DFT results

| Compound | Space group | Case | Theory | Remark | Result | lab value |
|---|---|---|---|---|---|---|
| monoclinic YSc5AlN7 | Cm | neutral Y-on-Sc antisite defect (site 4 of 5), 28-atom cell | DFT-LDA | - | calculated energy separation between the highest filled and lowest empty states 0.055 eV | - |
| monoclinic HfAu4Hg | C2/m | - | HSE | - | calculated electronic band gap 0.00 eV | - |
| Rh2B | Pnnm | (001) surface, 9.4 Å film | HSE | doubtful: it includes the strain energy of another functional's geometry | E_surf 2.71 J/m^2 | - |
| tetragonal Ti5NbMo4Co2 | I4/mmm | - | GGA-PBEsol | - | calculated electronic band gap 0.00 eV | - |
| trigonal PdNi5 | P-3m1 | - | r2SCAN+rVV10 | - | magnetic moment per atom 0.68 Bohr magnetons per atom | - |
| orthorhombic BaSeS | Cmcm | - | rev-vdW-DF2 | - | reciprocal of the direction-averaged inverse hole effective mass 0.552 m₀ | - |
| rhombohedral Ti3N | R-3c | neutral Ti vacancy defect, 32-atom cell | GGA-PBEsol | - | average DOS within approximately ±0.4 eV of the Fermi level 0.884 states/eV per atom | - |
| monoclinic Ga5Al3Sb8 | Cm | substitutional Te impurity at the Sb site (site 2 of 8), 1 in 24 | r2SCAN+D3(BJ)-ATM | doubtful | substitutional energy 0.46 eV | - |
| tetragonal Nb5Se4 | I4/m | substitutional Rh impurity at the Nb site (12-fold site), 1 in 15 | r²SCAN | - | unit-cell edge length a 9.970 Å; c-axis lattice parameter 3.400 Å; average distance from the dopant site to its 12 nearest neighbors 2.879 Å; change in average atomic volume -0.891 % | - |
| TiV3C2P2 | P3m1 | neutral N interstitial, 32-atom cell, from the pure elements | PET-MAD-S 1.6 (machine-learned potential) | - | E_form 2.07 eV | - |
| YSc2Al3N6 | P-3m1 | neutral Sc-on-Y antisite, 48-atom cell | PBE0 | - | calculated largest eigenvalue gap in the neighborhood of the Fermi level 1.739 eV; calculated energy separation between the highest filled and lowest empty states 1.739 eV | - |
| Cu2AlS3 | Cm | - | PET-OMat-S (machine-learned potential) | - | cell volume per atom 18.5 Å³ per atom | - |
| tetragonal Ta2Ge | I4/mcm | - | HSE | - | average DOS within approximately ±0.2 eV of the Fermi level 0.457 states/eV per atom | - |
| cubic PdSe2 | - | - | PBEsol+DMFT | - | max. long-lived d moment (PM state) 0.094 Bohr magnetons; max. d-shell μ_inst 0.893 Bohr magnetons | - |
| tetragonal ScHf4Zn5 | P4/mmm | - | HSE | - | average DOS within approximately ±0.2 eV of the Fermi level 0.356 states/eV per atom | - |
| triclinic CdHg2SeO6 (001) surface | P-1 | 13.9 Å film | r2SCAN+rVV10 | - | CBM depth below vacuum 5.87 eV | - |
| r-BN | R3m | - | r²SCAN | - | calculated largest eigenvalue gap in the neighborhood of the Fermi level 4.654 eV; calculated energy separation between the highest filled and lowest empty states 4.654 eV | optical gap = 5.95 eV (3-layer polytype, 8 K, micro-photoluminescence) |
| fergusonite LuNbO4 | C2/c | - | GGA-PBEsol | - | cell volume per atom 11.7 Å³ per atom | - |
| InPO4 | I41/amd | Si substituting for In, 1 in 8 | r²SCAN | - | calculated largest eigenvalue gap in the neighborhood of the Fermi level 3.416 eV; calculated energy separation between the highest filled and lowest empty states 0.000 eV | undoped InPO4 (Cmcm): band gap = 3.8 eV |
| beta-WSi2 | - | substitutional Gd impurity at the W site, 1 in 9 | mBEEF | doubtful: it includes the strain energy of another functional's geometry | substitutional energy 1.77 eV | - |
| tetragonal YGe2TaO8 | I-4 | neutral O vacancy defect (site 1 of 2), 24-atom cell, from the pure elements | r²SCAN | - | E_form 3.95 eV | - |
| hexagonal TaNiSi (10-10) surface | P-62m | 5.3 Å film | SevenNet-l3i5 (machine-learned potential) | - | E_surf 2.51 J/m^2 | - |
| trigonal Mg3Pd4In2 | P-3m1 | substitutional Ga impurity at the In site, 1 in 8 | rMS-RPBEl | doubtful: it includes the strain energy of another functional's geometry | substitutional energy -0.14 eV | - |
| tetragonal TaV2Fe3 (101) surface | P4/mmm | 10.7 Å film | mBEEF | - | WF 3.87 eV | - |